We ran GGA-PBEsol on Cs2RhCl3I3 (R3m) and found that its DOS within ~0.2 eV of EF is 0.939 states/eV per atom.

When ordered AlP0.5As0.5 (R3m) (ε_biax = -0.5% in the (0001) plane) is calculated with r²SCAN, the calculated smallest valence-to-conduction band gap at the same k-point is 2.621 eV.

We ran rigid-ion Morse (force field) on α-lithium aluminate (R-3m) (ε_biax = +1% in the (11-20) plane) and found that its average volume per atom is 8 Å³ per atom. In the lab, unstrained LiAlO2 (P41212) shows a volume of 10.43 Å³/atom (345 K, diffraction).

When Zr2MoN3 (Immm) (pressurized to 12 GPa) is calculated with CHGNet 0.3.0 (machine-learned potential), the average volume per atom is 11 Å³ per atom.